Calculated properties

r²SCAN gives Ba4PdAu3 (#25) a V/N of 32.9 A^3/atom. PET-OMat-S (machine-learned potential) predicts that Cu at the Mn position (next to 8 Mn) in Mn3Co (#225) (1 out of 24) has a ΔE_sub of 0.67 eV. WC gives the (110) surface of Ba2LaAu (P4mm) (8.3 Å film) an electronic density of states near the Fermi level (within about 0.2 eV) of 1.383 states/eV per atom. LDA gives AgNiTe2 (#166) an electronic density of states near the Fermi level (within about 0.4 eV) of 0.570 states/eV per atom. r2SCAN+SOC predicts that a Sc3Ru2IrAl3(10-10) slab (#189) (thickness t = 5.9 Å) has a work function φ of 3.73 eV. GGA-PBEsol predicts that Ba2ZnAl (R3m) has a heat of formation of -0.14 eV/atom. SCAN predicts that Li6TaBiO8 (#42) (remark: doubtful) has a hole effective mass (harmonic mean over directions) of 2.679 m0. r²SCAN predicts that Y9Cu2Pd22Au3 (#1) (middle impurity pair) has an electronic density of states near the Fermi level (within about 0.4 eV) of 0.391 states/eV per atom. PET-OMAD-S+D3(BJ) (machine-learned potential) predicts that Mg4Se2I3Br (#8) has a G_VRH of 18.22 GPa, an isotropic Young's modulus in the Voigt–Reuss–Hill (VRH) scheme of 45.80 GPa, a maximum zone-centre phonon frequency ω_max of the modelled cell of 316.2 1/cm, a mixing energy relative to Mg2SeI2 and Mg2SeBr2 in the P-3m1 structure of 3.431 meV atom⁻¹ and a Poisson's ratio from the Hill-averaged bulk and shear moduli of 0.257. LDA predicts that Cd substituting for Na (site 1 of 2) in Na3TaS4 (I-42m) (1 in 15) (remark: doubtful: the moment doesn't fit the electron count, so bands are partly filled on this k-mesh) has a total magnetic moment per cell of 0.669 Bohr magnetons and a maximum local spin moment of 0.137 Bohr magnetons. SevenNet-0 (machine-learned potential) gives FeCu2Al4 (#166) a V/N of 13.9 A^3/atom. HISS+SOC gives BaSi6 (Cmcm) an electronic density of states near the Fermi level (within about 0.4 eV) of 0.225 states/eV per atom. HSE gives W at the Nb position in Cs5Nb2S4Cl9 (#71) (1 out of 4) an a of 7.433 Å, a lattice constant b of 10.46 Å, a c lattice constant of 16.52 Å, an average distance from the impurity site to the 9 nearest atoms of 2.528 Å and a relative change in mean atomic volume of -0.600 %. GGA-PBEsol predicts that a Ba2Pd6GaAl(11-20) slab (#148) (thickness t = 10.0 Å) has an average nearest-neighbour interatomic distance of 2.572 Å, a slab thickness d between the centres of the outermost atoms of 9.538 Å and a minimum atomic pair distance r_min of 2.421 Å. GGA-PBEsol predicts that La2Rh3Ge (#194) (remark: without LO-TO splitting) has a highest optical phonon frequency at Γ of 230 1/cm. rVV10 predicts that a two-dimensional (2D) nanosheet of Sn2HfSiO6 (#146) (3-layer slab) (remark: doubtful) has an electron affinity χ of 2.62 eV. r2SCAN+D3(BJ) predicts that a two-dimensional (2D) nanosheet of SiBiTe3 (#162) (1 layer thick) has an electron effective mass of 0.15 m0. r²SCAN gives P at the Se position (4-fold site) in Bi5Se8 (#216) (3.12% P doping) (remark: doubtful: the average over energy may be far from the value at the Fermi level itself, and can even change the other way) an electronic density of states near the Fermi level (within about 0.4 eV) of 0.372 states/eV per atom. HSE predicts that a neutral Si vacancy (site 3 of 3) in Si3CGe2 (Cm) (36-atom cell) has an electronic density of states near the Fermi level (within about 0.4 eV) of 0.133 states/eV per atom. GGA-PBEsol predicts that FeSbTe (Pnma) (remark: not the ground state) has a heat of formation of 0.33 eV/atom. WC predicts that cubic trivanadium silicide has an electronic density of states near the Fermi level (within about 0.4 eV) of 1.270 states/eV per atom. GGA-PBEsol predicts that a Ti5NbCo4(110) slab (#123) (thickness t = 6.3 Å) has a calculated band gap of 0.00 eV. LDA gives Cl at the S position (site 1 of 3) in PdNb2S6 (#12) (5.56% Cl doping) an electronic density of states near the Fermi level (within about 0.4 eV) of 0.196 states/eV per atom. r²SCAN predicts that the (100) surface of Hf2Zr3C5 (C2/m) (4.7 Å film) has an average nearest-neighbour interatomic distance of 2.157 Å, a slab thickness d between the centres of the outermost atoms of 3.435 Å and a minimum atomic pair distance r_min of 2.131 Å. HSE predicts that a post-perovskite calcium tin oxide(110) slab (thickness t = 6.0 Å) has a calculated band gap of 3.32 eV. Experiment gives bulk CaSnO3 (Pnma) a band gap of 4.4 eV (powder, diffuse reflectance). BEEF-vdW predicts that Ti12Mo2FeNi (#65) (remark: doubtful: it includes the strain energy of another functional's geometry) has a heat of formation of -0.09 eV/atom. r²SCAN gives a neutral vacant Au site in Pd5AuCu2 (#139) (calculated in a cell of 32 atoms) an electronic density of states near the Fermi level (within about 0.4 eV) of 0.843 states/eV per atom. PET-OMat-S (machine-learned potential) predicts that YPt2Ge (#194) has a heat of formation of -0.98 eV/atom. r²SCAN predicts that a Sr3Ca4Zn(110) slab (#123) (thickness t = 11.0 Å) has a surface energy σ of 0.43 J m-2. r²SCAN predicts that Cl at the O position in TiVO3 (#148) (1 out of 24) has a total magnetic moment per cell of 1 Bohr magnetons and a maximum local spin moment of 2.065 Bohr magnetons. r²SCAN gives a neutral Ti vacancy (site 2 of 2) in ZrTi2VN4 (F222) (32-atom cell) a mean radial displacement of the defect's first coordination shell (positive outward) of 0.124 Å and a max. displacement of host atoms of 0.173 Å. r2SCAN+SOC predicts that a Ta2AuAl(110) slab (#99) (thickness t = 6.0 Å) (remark: doubtful: it includes the strain energy of another functional's geometry) has a surface energy σ of 2.08 J m-2.